Si2CGe [P-4m2] | r2SCAN | volume: 15.2 Å³ per atom
Au1 Li1 O1 [Fddd], -2.25% [100] uniaxial strain | PBE | lattice parameter a: 7.403 Å | unit-cell edge length b: 8.774 Å | unit-cell edge length c: 9.845 Å | ρ: 9.136 g/cm^3 | avg. NN distance r_NN: 1.994 Å | minimum first-shell distance around Au: 2.091 Å
Ge2 O6 Sn1 [C2], biaxial ε_∥ = +1%, (010) plane | PBE | electron effective mass m*: 0.42 m0
Ba3SrZr2O8 [Amm2], +3% uniaxial strain along [001], other dimensions held | PBE (remark: doubtful) | direction-averaged hole mass m_h (harmonic mean): 1.463 m0
perovskite BaSnO3, biaxial ε_∥ = +2.4%, (110) plane | PBEsol | volume: 14.6 Å³ per atom; vs experiment: unstrained BaSnO3 (Pm-3m): volume = 13.87 Å³/atom (diffraction)
α-ZrNBr | vdW-DF2 | calculated E_gap: 1.77 eV
CoAl2 [Cmmm], at 15 GPa | r2SCAN | D(E) averaged from about 0.2 eV below to about 0.2 eV above E_F: 0.348 states/eV per atom
ordered Ga1.5Al0.5O3 [Cm], (001) in-plane biaxial strain of +1.6%, no out-of-plane cell relaxation | PBEsol | electron effective mass m*: 0.26 m0
Ga2 Li3 [R-3m] | optB88-vdW | D(E) averaged from about 0.2 eV below to about 0.2 eV above E_F: 0.196 states/eV per atom
Hf1 O8 Si3 [C222] | PBEsol | ε(0): 14.9
O4 Pb1 Sr2 [Pbam], -0.75% [100] uniaxial strain | PBEsol | volume: 15.5 Å³ per atom; vs experiment: unstrained O4 Pb1 Sr2 (Pbam): volume = 15.47 Å³/atom (diffraction)
Br1 Cl3 Cs2 Rb2 [P4mm], biaxial ε_∥ = +0.8%, (100) plane | B3LYP | calculated E_gap: 6.08 eV
LaAgO2 [R-3m] | PBEsol | lattice parameter a: 3.796 Å | unit-cell edge length c: 18.19 Å | ρ: 6.120 g/cm^3 | avg. NN distance r_NN: 2.115 Å | minimum first-shell distance around La: 2.415 Å | maximum first-shell bond length around lanthanum: 2.415 Å
O2 Si1 [P6222] | PBE+D3 | volume: 13.9 Å³ per atom; vs experiment: volume = 13.23 Å³/atom (diffraction)
Cd2 S2 Se1 Zn1 [I-4m2], biaxial ε_∥ = +0.5%, (001) plane | PBEsol | lowest zone-centre optic mode frequency (negative when imaginary): 41.73 cm⁻¹
Mo1 Se8 Ti2 V1 [P2/m], in the unit cell of MoVSn2Se8 | rev-vdW-DF2 | avg. NN distance r_NN: 2.578 Å | average nearest-neighbor distance at the 6-coordinate Ti site: 2.619 Å